Computed values

Br6CrCsMn (F-43m)
functional: r2SCAN+U+rVV10
holes' least distance to the next band, among the states near their edge: 0.00 eV
hole mass in the lightest direction: 1.43 mₑ
hole mass in the heaviest direction: 1.43 mₑ
holes' distance to the next band at their edge: 0.00 eV

1T-zirconium disulfide
functional: r2SCAN+D4
holes' least distance to the next band, among the states near their edge: 0.07 eV
hole mass in the lightest direction: 0.38 mₑ
hole mass in the heaviest direction: 2.47 mₑ
holes' distance to the next band at their edge: 0.46 eV
mean hole mass within the layers: 2.47 mₑ

GeTe4Zr (Cmc21)
functional: r2SCAN+D4
holes' least distance to the next band, among the states near their edge: 0.14 eV
hole mass in the lightest direction: 0.32 mₑ
hole mass in the heaviest direction: 0.86 mₑ
holes' distance to the next band at their edge: 0.24 eV
ratio of the heaviest to the lightest electron mass within the layers: 1.4
electron mass in the lightest direction within the layers: 0.34 mₑ

2H-molybdenum disulfide (P63/mmc)
functional: r2SCAN+D4
holes' least distance to the next band, among the states near their edge: 0.52 eV
hole mass in the lightest direction: 0.72 mₑ
hole mass in the heaviest direction: 0.87 mₑ
holes' distance to the next band at their edge: 1.09 eV
mean electron mass within the layers: 0.58 mₑ
observed: hole mass 0.8 m_e (2H, in the basal plane, 20 K, ARPES)

GePtTe (P213)
functional: r2SCAN+D4
holes' least distance to the next band, among the states near their edge: 0.52 eV
hole mass in the lightest direction: 0.22 mₑ
hole mass in the heaviest direction: 0.22 mₑ
holes' distance to the next band at their edge: 0.77 eV
complexity factor of the electrons: 4.7

bixbyite-type chromia
functional: r2SCAN+U
holes' least distance to the next band, among the states near their edge: 0.00 eV
hole mass in the lightest direction: 6.20 mₑ
hole mass in the heaviest direction: 6.20 mₑ
holes' distance to the next band at their edge: 0.05 eV
distance from the electrons' edge to the other spin's: 0.54 eV
distance from the holes' edge to the other spin's: 2.06 eV

antimony sulfobromide (Pmmn)
functional: r2SCAN+D4
holes' least distance to the next band, among the states near their edge: 0.20 eV
hole mass in the lightest direction: 0.07 mₑ
hole mass in the heaviest direction: 2.56 mₑ
holes' distance to the next band at their edge: 0.42 eV
mean hole mass within the layers: 0.13 mₑ

LiI3 (R32)
functional: r2SCAN+D4
holes' least distance to the next band, among the states near their edge: 0.00 eV
hole mass in the lightest direction: 0.91 mₑ
hole mass in the heaviest direction: 2.77 mₑ
holes' distance to the next band at their edge: 0.11 eV
limited density-of-states mass of the electrons: 2.06 mₑ

LiGe2As3 (Cc)
functional: r2SCAN+D4
holes' least distance to the next band, among the states near their edge: 0.18 eV
hole mass in the lightest direction: 0.12 mₑ
hole mass in the heaviest direction: 1.82 mₑ
holes' distance to the next band at their edge: 0.27 eV
mean mass of the heavier carrier: 0.29 mₑ
contrast between the electrons' and the holes' directions: 12.5

GeTe6Ti (C2/m)
functional: r2SCAN+D4
holes' least distance to the next band, among the states near their edge: 0.17 eV
hole mass in the lightest direction: 0.19 mₑ
hole mass in the heaviest direction: 5.32 mₑ
holes' distance to the next band at their edge: 0.37 eV
mean mass of the heavier carrier: 0.33 mₑ
contrast between the electrons' and the holes' directions: 2.5

HgILuS (Pmmn)
functional: r2SCAN+D4
holes' least distance to the next band, among the states near their edge: 1.28 eV
hole mass in the lightest direction: 0.49 mₑ
hole mass in the heaviest direction: 21.14 mₑ
holes' distance to the next band at their edge: 1.62 eV
ratio of the heaviest to the lightest electron mass within the layers: 3.5
electron mass in the lightest direction within the layers: 0.33 mₑ

sodium chromite (I41/amd)
functional: r2SCAN+U+rVV10
holes' least distance to the next band, among the states near their edge: 0.00 eV
hole mass in the lightest direction: 2.81 mₑ
hole mass in the heaviest direction: 10.26 mₑ
holes' distance to the next band at their edge: 0.15 eV

BrCdHgSb (Pmma)
functional: r2SCAN+D4
holes' least distance to the next band, among the states near their edge: 0.15 eV
hole mass in the lightest direction: 0.16 mₑ
hole mass in the heaviest direction: 2.23 mₑ
holes' distance to the next band at their edge: 0.33 eV
mean mass of the heavier carrier: 0.42 mₑ

platinum(II) sulfide (P42/m)
functional: r2SCAN+D4
holes' least distance to the next band, among the states near their edge: 0.00 eV
hole mass in the lightest direction: 0.69 mₑ
hole mass in the heaviest direction: 6.20 mₑ
holes' distance to the next band at their edge: 0.00 eV
limited density-of-states mass of the electrons: 0.72 mₑ

Ga2PSCl (P3m1)
functional: r2SCAN+D4
holes' least distance to the next band, among the states near their edge: 0.00 eV
hole mass in the lightest direction: 0.54 mₑ
hole mass in the heaviest direction: 23.67 mₑ
holes' distance to the next band at their edge: 0.00 eV
mean hole mass within the layers: 0.54 mₑ
distance from the electrons' edge to the other spin's: 0.00 eV